{"compound": "tetragonal KYTi₂O₆", "space_group": "P4/mmm, no. 123", "method": "GGA-PBE", "hole mass (harmonic mean over directions) [m_e]": 1.433}
{"compound": "monoclinic AgAlMo₂O₈", "space_group": "P2, no. 3", "method": "GGA-PBEsol", "remark": "doubtful: it includes the strain energy of another functional's geometry", "formation energy [eV/atom]": -1.93}
{"compound": "tetragonal Ti₂CO₂", "space_group": "I4/mmm, no. 139", "method": "rVV10", "lowest optical phonon at the zone centre (negative if imaginary) [cm⁻¹]": -208.4}
{"compound": "rhombohedral Ti₈C₅", "space_group": "R3̄m, no. 166", "system": "-3.6% isotropic strain within the (0001) plane", "method": "PET-OMat-S (machine-learned potential)", "volume [Å³/atom]": 11.8}
{"compound": "Er", "space_group": "Fm-3m", "system": "-0.8% uniaxial strain along [001]", "method": "MACE-MPA-0 (machine-learned potential)", "volume [Å³/atom]": 30.6, "observed": "unstrained Er (P63/mmc): volume = 30.50 Å³/atom (43 K, diffraction)"}
{"compound": "rhombohedral VBGe₂", "space_group": "R3m, no. 160", "method": "LDA", "magnetic moment [μB/atom]": 0.67}
{"compound": "orthorhombic PdNiAg₂", "space_group": "Pmmm, no. 47", "system": "+1.6% isotropic strain within the (010) plane", "method": "SevenNet-l3i5 (machine-learned potential)", "energy relative to the unstrained cell [meV/atom]": 3.167, "mean in-plane stress, positive in tension [GPa]": 1.903}
{"compound": "hexagonal LaNiSnH₂", "space_group": "P6₃/mmc, no. 194", "method": "GGA-PBE", "lattice constant a [Å]": 4.444, "lattice constant c [Å]": 8.731, "density [g/cm³]": 7.080, "mean distance to the nearest neighbour [Å]": 1.999, "shortest distance from H to its first shell of neighbours [Å]": 1.599, "longest distance from H to its first shell of neighbours [Å]": 1.599}
{"compound": "trigonal MoVS₂Te₂", "space_group": "P3m1, no. 156", "method": "PBE+D3(BJ)", "density of states within about 0.2 eV of the Fermi level [states/eV per atom]": 0.291, "spin polarisation near the Fermi level [%]": -55.85, "largest spin moment on one atom [μB]": 0.593}
{"compound": "monoclinic MgCuZn₂O₄", "space_group": "Cm, no. 8", "method": "MACE-MPA-0 (machine-learned potential)", "volume [Å³/atom]": 12.2}
{"compound": "HfS₂", "system": "atomically thin sheet, uniaxial strain of +1.5% in the sheet plane, transverse to the shortest primitive vector", "method": "GGA-PBEsol", "electron affinity [eV]": 5.19}
{"compound": "MgZnSi2O6", "space_group": "Cm", "method": "r²SCAN", "electron effective mass [m_e]": 0.39}
{"compound": "monoclinic RuCoB₂", "space_group": "P2₁/m, no. 11", "method": "MACE-MPA-0 (machine-learned potential)", "lowest optical phonon at the zone centre (negative if imaginary) [cm⁻¹]": 103.6}
{"compound": "cubic CoPt", "space_group": "Pm3̄m, no. 221", "method": "LAK", "theoretical band gap [eV]": 0.00, "observed": "CoPt (P4/mmm): band gap = 0 eV (metallic, no gap)"}
{"compound": "CdSnPSb", "space_group": "R3m", "method": "PET-OMat-S (machine-learned potential)", "shear modulus (Hill average) [GPa]": 16.81, "Young's modulus (Hill average) [GPa]": 43.79, "elastic constant C11 [GPa]": 76.29, "elastic constant C12 [GPa]": 29.06, "elastic constant C13 [GPa]": 16.23, "elastic constant C33 [GPa]": 61.34}
{"compound": "trigonal PdAu₂InSn", "space_group": "P3m1, no. 156", "system": "using the CoAu₂InSn cell parameters", "method": "MS2", "density of states within about 0.2 eV of the Fermi level [states/eV per atom]": 0.321}
{"compound": "orthorhombic ordered Sn₀.₃₇₅Ge₀.₃₇₅Si₀.₂₅", "space_group": "Pmm2, no. 25", "method": "PET-OMAD-S (machine-learned potential)", "remark": "without LO-TO splitting", "highest zone-center phonon [cm-1]": 347}
{"compound": "hexagonal TaW₂Mo₂C₅", "space_group": "P6̄m2, no. 187", "system": "P6̄m2-type order, 7% pairs of dissimilar atoms", "method": "r²SCAN", "theoretical band gap [eV]": 0.00}
{"compound": "cubic Hg₃Bi₂", "space_group": "Pn3̄m, no. 224", "method": "PET-MAD-S 1.6 (machine-learned potential)", "remark": "without LO-TO splitting", "highest zone-center phonon [cm-1]": 94}
{"compound": "monoclinic ordered Zn₀.₆₂₅Cd₀.₃₇₅O", "space_group": "Cm, no. 8", "system": "1 GPa", "method": "rev-vdW-DF2", "theoretical band gap [eV]": 0.00}
{"compound": "In3GaP4", "space_group": "Pmmm", "method": "PW91", "volume [Å³/atom]": 21.7}
{"compound": "tetragonal Co₃Pt₂Cu₃", "space_group": "P4mm, no. 99", "system": "-3% isotropic strain within the (001) plane", "method": "EAM (force field)", "energy relative to the unstrained cell [meV/atom]": 10.67, "mean in-plane stress, positive in tension [GPa]": -5.375}
{"compound": "PbRu2ZrO6", "space_group": "P4/mmm", "method": "GGA-PBEsol", "remark": "doubtful", "density of states at the Fermi level [states/eV per atom]": 0.661}
{"compound": "cubic ordered Ge₀.₇₅Sn₀.₂₅", "space_group": "Fm3̄m, no. 225", "method": "PW91", "density of states within about 0.2 eV of the Fermi level [states/eV per atom]": 0.612, "mean Fermi velocity [10⁵ m/s]": 10.41}